Pr4B4O11F2 [C2/c] by r2SCAN meta-GGA => Pugh's ratio B/G 2.08, longitudinal sound velocity v$_L$ 6.46 km/s, transverse elastic wave velocity v$_t$ 3.49 km/s, mean sound velocity v$_m$ 3.90 km/s, T$_{Debye}$ 520 K, minimal lattice thermal conductivity (k$_{min}$) 1.5 W m⁻¹ K⁻¹
PtTe [P4$_2$/mmc] by HSE06 hybrid DFT => calculated smallest direct band-gap energy E$_g$,dir 1.19 eV, calculated electronic band gap E$_g$ with SOC included 0.19 eV, calculated direct gap E$_g$,dir with spin-orbit coupling included 1.11 eV [experiment: PtTe (R-3m): band gap 0 eV (a metal, no gap)]
Mn₂FeSnO₆ [P1] by r2SCAN+U => conduction-band density-of-states effective mass 3.2 m0, N$_c$ at room temperature 1.4e+20 per cm³, splitting between the lowest CB and the next like-spin CB 0.68 eV, E$_{CBM}$(opposite spin) − E$_{CBM}$ 1.34 eV, effective mass of holes 2.8 m0, density-of-states mass m$_d$* for holes 2.7 m0
InSb$_2$O$_4$Cl [P4/mmm] by r2SCAN meta-GGA => calculated smallest direct band-gap energy E$_g$,dir 2.14 eV, calculated electronic band gap E$_g$ with SOC included 1.43 eV
Li$_5$MnN$_4$ [Pmmn] by r2SCAN meta-GGA => valence-band separation E$_{v1}$ − E$_{v2}$ 0.13 eV
Tl$_3$Bi$_3$ZrTe$_8$ [R-3m] by r2SCAN+rVV10 => ΔH$_f$ -0.46 eV/atom
CoMoF6 [R-3] by HSE06 hybrid DFT => size of the largest magnetic moment inside any cobalt atomic sphere 2.66 Bohr magnetons, size of the largest magnetic moment inside any molybdenum atomic sphere 1.11 Bohr magnetons
Li2Ti2Ir2GaSi [P-4m2] by r2SCAN meta-GGA => principal EFG component V$_{zz}$ at the Li site 0.00 ×10²¹ V/m², principal EFG component V$_{zz}$ at the Ga site -0.40 ×10²¹ V/m², electric field gradient asymmetry η at the gallium nucleus 0.00, magnitude of e²qQ/h at the Ga site 1.67 MHz, highest-frequency Ga NQR line 0.836 MHz, principal EFG component V$_{zz}$ at the Si site 0.18 ×10²¹ V/m²
Sr$_2$CaMoN$_4$ [Pmn2$_1$] by r2SCAN meta-GGA (remark: elastically unstable) => crystallographic density D$_x$ 4.14 g/cm³
Co$_5$Pt$_2$ [C2/m] by r2SCAN meta-GGA => elastic constant C$_{44}$ 129 GPa, elastic constant C$_{55}$ 80.6 GPa, elastic constant C$_{66}$ 129 GPa, elastic constant C$_{15}$ -36.0 GPa, elastic constant C$_{25}$ 2.6 GPa, elastic constant C$_{35}$ 38.6 GPa
C₆H₁₆F₂N₂O₆SU [P1̄] by r2SCAN+rVV10 => m* of holes at 5° from the a-axis 16 m0
Zr$_2$IrSi$_2$ [C2/m] by r2SCAN meta-GGA => calculated band-gap energy 0.00 eV